{"formula": "monoclinic W₂Hf₂N₅", "sg": "C2/m, no. 12", "xc": "DFT-LDA", "lattice constant a [angstrom]": 9.575, "b lattice parameter [angstrom]": 4.232, "c [angstrom]": 6.777, "density ρ [g/cm³]": 13.32, "average nearest-neighbor distance ⟨dNN⟩ [angstrom]": 2.085, "β (conventional cell) [degrees]": 133.8}
{"formula": "orthorhombic Ti₂ZrBa₃O₉", "sg": "Cmmm, no. 65", "case": "[100] axis strained uniaxially by -1.6%", "xc": "DFT (PBE)", "lattice constant a [angstrom]": 5.696, "b lattice parameter [angstrom]": 17.42, "c [angstrom]": 4.141, "density ρ [g/cm³]": 6.006, "average nearest-neighbor distance ⟨dNN⟩ [angstrom]": 2.172, "minimum first-shell coordination distance d_min of O [angstrom]": 1.969}
{"formula": "monoclinic MoWRe₂Te₈", "sg": "Pm, no. 6", "case": "pressurized to 6 GPa", "xc": "PBE+D3(BJ)", "lattice constant a [angstrom]": 6.222, "b lattice parameter [angstrom]": 3.360, "c [angstrom]": 12.87, "density ρ [g/cm³]": 10.40, "average nearest-neighbor distance ⟨dNN⟩ [angstrom]": 2.673, "minimum first-shell coordination distance d_min of Te [angstrom]": 2.635}
{"formula": "orthorhombic Os₃V₃GeSi₂", "sg": "Ima2, no. 46", "xc": "DFT (PBE)", "lattice constant a [angstrom]": 7.168, "b lattice parameter [angstrom]": 11.10, "c [angstrom]": 6.390}
{"formula": "wurtzite GaN", "sg": "P63mc", "case": "-1% uniaxial strain along [1-100]", "experiment": "unstrained GaN (P63mc): density = 6.15 g/cm³ (298 K); unstrained GaN (hexagonal, P63mc): a = 3.189, c = 5.182 Å (300 K)", "xc": "DFT (PBEsol)", "lattice constant a [angstrom]": 3.160, "c [angstrom]": 5.192, "density ρ [g/cm³]": 6.151, "average nearest-neighbor distance ⟨dNN⟩ [angstrom]": 1.938, "minimum first-shell coordination distance d_min of Ga [angstrom]": 1.938, "largest Ga–ligand distance in the first coordination shell [angstrom]": 1.951}
{"formula": "Sn6S5Se", "sg": "Amm2", "xc": "rev-vdW-DF2", "lattice constant a [angstrom]": 12.40, "b lattice parameter [angstrom]": 4.113, "c [angstrom]": 11.57, "density ρ [g/cm³]": 5.355, "average nearest-neighbor distance ⟨dNN⟩ [angstrom]": 2.628}
{"formula": "HfPtS4", "sg": "P2/m", "case": "-1.5% biaxial strain in the (100) plane", "xc": "r2SCAN+D3(BJ)", "lattice constant a [angstrom]": 5.851, "b lattice parameter [angstrom]": 3.535, "c [angstrom]": 5.838, "density ρ [g/cm³]": 6.904, "average nearest-neighbor distance ⟨dNN⟩ [angstrom]": 2.431, "minimum first-shell coordination distance d_min of Hf [angstrom]": 2.517}
{"formula": "rhombohedral CoSr₂B₆O₁₂", "sg": "R-3, no. 148", "xc": "PBE+U", "lattice constant a [angstrom]": 6.961, "c [angstrom]": 16.72}
{"formula": "rhombohedral SnFe₆LiGe₃", "sg": "R3m, no. 160", "case": "-2.4% equibiaxial strain in (0001)", "xc": "DFT (PBEsol)", "lattice constant a [angstrom]": 4.932, "c [angstrom]": 19.85, "density ρ [g/cm³]": 8.087, "average nearest-neighbor distance ⟨dNN⟩ [angstrom]": 2.432, "minimum first-shell coordination distance d_min of Fe [angstrom]": 2.400, "largest Fe–ligand distance in the first coordination shell [angstrom]": 3.073}
{"formula": "PbTe", "sg": "Fm-3m", "case": "at 4 GPa", "experiment": "PbTe (Fm-3m) at ambient pressure: a = 6.44 Å (300 K), density = 8.16 g/cm³ (300 K)", "xc": "DFT (PBEsol)", "lattice constant a [angstrom]": 6.285, "density ρ [g/cm³]": 8.959, "average nearest-neighbor distance ⟨dNN⟩ [angstrom]": 3.142, "avg. NN distance at the Pb site (6 neighbors) [angstrom]": 3.142}
{"formula": "1T-IrTe₂", "experiment": "a = 3.93, c = 5.399 Å (300 K, synchrotron powder diffraction), density = 10.3 g/cm³ (X-ray density)", "xc": "rVV10", "lattice constant a [angstrom]": 4.016, "c [angstrom]": 5.565, "density ρ [g/cm³]": 9.558, "average nearest-neighbor distance ⟨dNN⟩ [angstrom]": 2.709}
{"formula": "Hf3ZrN4", "sg": "Cmmm", "case": "at 3 GPa", "xc": "DFT (PBE)", "lattice constant a [angstrom]": 6.414, "b lattice parameter [angstrom]": 9.070, "c [angstrom]": 3.205, "density ρ [g/cm³]": 12.16, "average nearest-neighbor distance ⟨dNN⟩ [angstrom]": 2.251, "minimum first-shell coordination distance d_min of N [angstrom]": 2.234}
{"formula": "monoclinic ZnMg₃O₄", "sg": "Cm, no. 8", "xc": "DFT (PBEsol)", "lattice constant a [angstrom]": 10.39, "b lattice parameter [angstrom]": 3.486, "c [angstrom]": 10.40, "density ρ [g/cm³]": 3.776, "average nearest-neighbor distance ⟨dNN⟩ [angstrom]": 2.009, "β (conventional cell) [degrees]": 109.1}
{"formula": "tetragonal SrO₂", "sg": "I4/mmm, no. 139", "case": "pressurized to 4 GPa", "experiment": "SrO2 (tetragonal, I4/mmm) at ambient pressure: a = 3.57, c = 6.63 Å (X-ray diffraction), density = 4.71 g/cm³ (X-ray density)", "xc": "r2SCAN meta-GGA", "lattice constant a [angstrom]": 3.504, "c [angstrom]": 6.571, "density ρ [g/cm³]": 4.925, "average nearest-neighbor distance ⟨dNN⟩ [angstrom]": 1.842, "minimum distance from Sr to any other atom [angstrom]": 2.539}
{"formula": "CdHgTe2", "sg": "P3m1", "case": "+1% biaxial strain in the (0001) plane", "xc": "DFT (PBEsol)", "lattice constant a [angstrom]": 4.642, "c [angstrom]": 7.475, "density ρ [g/cm³]": 6.763, "average nearest-neighbor distance ⟨dNN⟩ [angstrom]": 2.828, "minimum first-shell coordination distance d_min of Cd [angstrom]": 2.827, "largest Cd–ligand distance in the first coordination shell [angstrom]": 2.827}
{"formula": "monoclinic PtSnTe₄", "sg": "P2/m, no. 10", "case": "[010] axis strained uniaxially by +1%", "xc": "PBE+D3(BJ)", "lattice constant a [angstrom]": 5.345, "b lattice parameter [angstrom]": 4.180, "c [angstrom]": 7.257, "density ρ [g/cm³]": 8.439, "average nearest-neighbor distance ⟨dNN⟩ [angstrom]": 2.776, "minimum first-shell coordination distance d_min of Sn [angstrom]": 2.963}
{"formula": "Gd2Au6Zn3", "sg": "R-3c", "xc": "PBE+U", "lattice constant a [angstrom]": 8.237, "c [angstrom]": 22.37}
{"formula": "monoclinic AlGa₃N₂AsP", "sg": "Cm, no. 8", "case": "+0.75% equibiaxial strain in (010)", "xc": "DFT-LDA", "lattice constant a [angstrom]": 7.103, "b lattice parameter [angstrom]": 6.975, "c [angstrom]": 4.998, "density ρ [g/cm³]": 4.964, "average nearest-neighbor distance ⟨dNN⟩ [angstrom]": 2.074, "minimum first-shell coordination distance d_min of N [angstrom]": 1.944}
{"formula": "cubic Si₄Ge₃C", "sg": "P-43m, no. 215", "xc": "DFT (PBE)", "lattice constant a [angstrom]": 5.299, "density ρ [g/cm³]": 3.820, "average nearest-neighbor distance ⟨dNN⟩ [angstrom]": 2.169, "minimum first-shell coordination distance d_min of C [angstrom]": 2.034, "largest C–ligand distance in the first coordination shell [angstrom]": 2.034}
{"formula": "alpha-HgS", "experiment": "a = 4.149, c = 9.495 Å (cinnabar, 298 K, X-ray diffraction), density = 8.1 g/cm³ (trigonal, red, 293 K)", "xc": "PBE+D3(BJ)", "lattice constant a [angstrom]": 4.165, "c [angstrom]": 9.510, "density ρ [g/cm³]": 8.111, "average nearest-neighbor distance ⟨dNN⟩ [angstrom]": 2.410, "minimum first-shell coordination distance d_min of S [angstrom]": 2.410, "largest S–ligand distance in the first coordination shell [angstrom]": 2.410}
{"formula": "trigonal MoSnS₃Se", "sg": "P3m1, no. 156", "xc": "rev-vdW-DF2", "lattice constant a [angstrom]": 3.502, "c [angstrom]": 11.91, "density ρ [g/cm³]": 5.119, "average nearest-neighbor distance ⟨dNN⟩ [angstrom]": 2.523}
{"formula": "orthorhombic NiMnF₄", "sg": "Cmmm, no. 65", "case": "[100] axis strained uniaxially by -2.4%", "xc": "DFT (PBEsol)", "lattice constant a [angstrom]": 6.537, "b lattice parameter [angstrom]": 6.732, "c [angstrom]": 3.196, "density ρ [g/cm³]": 4.478, "average nearest-neighbor distance ⟨dNN⟩ [angstrom]": 2.009, "minimum first-shell coordination distance d_min of Ni [angstrom]": 1.999}
{"formula": "CsCaI2Br", "sg": "Pmmm", "case": "+1% biaxial strain in the (001) plane", "experiment": "CsCaI2Br (phase not stated): density = 3.9 g/cm³ (single crystal, Eu-doped)", "xc": "DFT (PBEsol)", "lattice constant a [angstrom]": 4.515, "b lattice parameter [angstrom]": 5.603, "c [angstrom]": 8.193, "density ρ [g/cm³]": 4.059, "average nearest-neighbor distance ⟨dNN⟩ [angstrom]": 3.190, "minimum first-shell coordination distance d_min of Br [angstrom]": 2.802}
{"formula": "trigonal CoCuCdF₆", "sg": "P-31c, no. 163", "xc": "PBE+U", "lattice constant a [angstrom]": 5.346, "c [angstrom]": 9.652}